Task: estimate the DFT-HSE06 result for orthorhombic Cu5SbS4 in Cmc21.
Answer: calculated E_g 1.16 eV

Task: estimate the DFT-r2SCAN result for monoclinic NaSi2BO6 in C2.
Answer: ΔE_f -2.78 eV/atom

Q: What does vdW-DF-cx give for monoclinic PbLaO2(NO3) in Cm?
A: The crystal density is 6.06 g/cm^3 and the formation energy with respect to competing phases is 43 meV atom⁻¹.

Q: What does DFT-HSE06 give for RaAu2SnTe4 in I222?
A: The calculated lowest direct bandgap is 0.57 eV.

Task: estimate the DFT-HSE06 result for calcite-type AlBO3.
Answer: calculated lowest direct bandgap 8.09 eV and crystal density 3.61 g/cm^3

Q: What does DFT-HSE06 give for CsTbS2 in R-3m (remark: 4f levels left out)?
A: The calculated E_g is 2.94 eV.

Q: What does DFT-PBE give for Ba2Sc4Ac2O11 in Pmmm?
A: The magnetization M is 0.00 μ_B/atom.

Q: What does DFT-r2SCAN give for monoclinic Hf2GeO6 in C2/c?
A: The calculated E_g is 3.90 eV.

Q: What does r²SCAN+U give for rhombohedral RbFePdF6 in R-3m?
A: The crystal density is 4.33 g/cm^3 and the formation energy with respect to competing phases is 32 meV atom⁻¹.

Q: What does DFT-PBE give for CaNi12B6 in R-3m?
A: The crystal density is 6.92 g/cm^3, the formation energy with respect to competing phases is -52 meV atom⁻¹, the cohesion energy is 5.44 eV/atom and the DOS at E_F is 0.49 per eV per atom.

Task: estimate the DFT-r2SCAN result for rhombohedral La2CBr2 in R-3m.
Answer: magnetization M 0.00 μ_B/atom

Task: estimate the r²SCAN+rVV10 result for monoclinic SrNi3O6 in C2/m.
Answer: calculated lowest direct bandgap 0.66 eV

Q: What does DFT-r2SCAN give for tetragonal RbCeGa8 in I41/amd?
A: The crystal density is 6.19 g/cm^3, the formation energy with respect to competing phases is 23 meV atom⁻¹, the cohesion energy is 3.07 eV/atom and the DOS at E_F is 0.51 per eV per atom.

Q: What does DFT-HSE06 give for hexagonal LuInS3 in P63mc?
A: The calculated E_g is 2.09 eV.

Q: What does DFT-r2SCAN give for orthorhombic CaMnSiO4 in Pnma?
A: The ΔE_f is -2.89 eV/atom.

Task: estimate the DFT-HSE06 result for tetragonal Rb2MnCl4 in I4/mmm.
Answer: band gap narrowing due to parallel spin alignment (HSE06) 1.13 eV and HSE06 energy gap of the FM spin configuration 4.19 eV

Task: estimate the DFT-PBEsol result for tetragonal SmZn2Al2 in I4/mmm.
Answer: f → unoccupied band transition energy within Hubbard-I 5.6 eV

Task: estimate the DFT-r2SCAN result for orthorhombic Cs2CrTe2 in Ibam.
Answer: calculated E_g 0.00 eV

Task: estimate the r²SCAN+rVV10 result for Sr2EuPbO in P4/mmm.
Answer: magnetization M 0.00 μ_B/atom

Q: What does a learned potential give for rhombohedral ordered Li4Sn0.5Si0.5 in R-3m (pair: Si Sn)?
A: The lowest two-atom swap energy from a machine-learned potential (MLIP-relaxed cells, no DFT relaxation) is -0.18 eV and the energy above the parent crystal of the most favorable other chemical ordering, from a machine-learning interatomic potential in cells optimized by it and not by DFT (smallest cells, or any if clearly below the parent) is -11 meV atom⁻¹.

Q: What does DD-RSH-CAM with spin-orbit coupling give for TlCdBr3 in Cmcm?
A: The offset of the lowest direct gap above the band gap calculated with DD-RSH-CAM is 0.10 eV.

Task: estimate the DFT-r2SCAN result for hexagonal SiP2O7 in P63/m.
Answer: volume 11.6 Å³/atom
As measured, SiP2O7 (P21/c) has a volume of 11.01 Å³/atom (diffraction).

Task: estimate the DFT-HSE06 result for trigonal Li2HfF6 in P-31m.
Answer: calculated E_g 9.90 eV

Q: What does DFT-r2SCAN give for orthorhombic SrMnSb2 in Pnma?
A: The volume is 28.6 Å³/atom.